SevenNet-l3i5 (machine-learned potential) gives In2GaAlO6 [R3] an average volume per atom of 11.2 A^3/atom.
PBE+D3(BJ) gives LiSbSe2 [P4/nmm, tetragonal] an average volume per atom of 23.0 A^3/atom.
PBEsol predicts that intermetallic AuLiGa [F-43m, cubic] has an average volume per atom of 18.1 A^3/atom.
PBE gives InGaAl2P3As [Ima2] an average volume per atom of 22.8 A^3/atom.
PBEsol gives VGaO3 (vanadium gallium oxide) [R32, rhombohedral] an average volume per atom of 9.8 A^3/atom.
MACE-MPA-0 (machine-learned potential) gives ordered In0.5Ga0.5Sb [Cm, monoclinic] an average volume per atom of 26.5 A^3/atom.
r²SCAN gives Y4HfTi2SnO14 [C2/m] an average volume per atom of 12.3 A^3/atom.
PBEsol predicts that ordered NbPSe0.25S0.75 [C2, monoclinic] has an average volume per atom of 16.1 A^3/atom.
MACE-MPA-0 (machine-learned potential) predicts that Na2GeTeO6 [R3] has an average volume per atom of 12.5 A^3/atom. In the lab, Na2GeTeO6 (P-31c) shows a volume of 11.96 Å³/atom (diffraction).
PBE predicts that 4H-zinc sulfide [P6_3mc, hexagonal] has an average volume per atom of 20.2 A^3/atom. Measurements on it find a volume of 19.81 Å³/atom (4-layer polytype, diffraction).
PET-OMAD-S (machine-learned potential) predicts that AgGaSeTe [Cc, monoclinic] has an average volume per atom of 27.0 A^3/atom.
PBEsol gives Ga2Al3Sb5 [Imm2] an average volume per atom of 29.0 A^3/atom.
r²SCAN gives InGaAs2 [Amm2] an average volume per atom of 25.5 A^3/atom.
MACE-MPA-0+D3(BJ) (machine-learned potential) gives ZrO2 [P42/nmc] an average volume per atom of 11.5 A^3/atom. As measured, it has a volume of 11.13 Å³/atom (diffraction).
PET-OMat-S (machine-learned potential) gives Ge5Si [P2_1, monoclinic] an average volume per atom of 21.0 A^3/atom.
PBE gives molybdenum mononitride [P6_3/mmc, hexagonal] an average volume per atom of 10.1 A^3/atom. In the lab, MoN (P63mc) shows a volume of 10.01 Å³/atom (diffraction).
LDA gives iron pyrite (FeS2) an average volume per atom of 12.3 A^3/atom. As measured, it has a volume of 13.25 Å³/atom (295 K, diffraction).
LDA gives zinc metagermanate [C2/m, monoclinic] an average volume per atom of 10.1 A^3/atom.
PBE gives BePdF6 (beryllium palladium fluoride) [R-3, rhombohedral] an average volume per atom of 10.7 A^3/atom.
r²SCAN gives Pt2Si [P-62m] an average volume per atom of 14.6 A^3/atom. In the lab, Pt2Si (I4/mmm) shows a volume of 15.49 Å³/atom (diffraction).
LDA predicts that TlVC2 (thallium vanadium carbide) [R3m, rhombohedral] has an average volume per atom of 14.0 A^3/atom.
PET-MAD-S 1.6 (machine-learned potential) gives Si5C3Sn2 [Imm2] an average volume per atom of 16.4 A^3/atom.
PET-OMAD-S (machine-learned potential) gives C5GePb2Si4 [Cm, monoclinic] (remark: doubtful: the cells may differ in a second way, such as a distortion that only some of them made, so their differences needn't come from the stated change) an average volume per atom of 17.4 A^3/atom.
PET-OMAD-S (machine-learned potential) predicts that GaAlS3 (gallium aluminum sulfide) [C2/m, monoclinic] has an average volume per atom of 18.7 A^3/atom.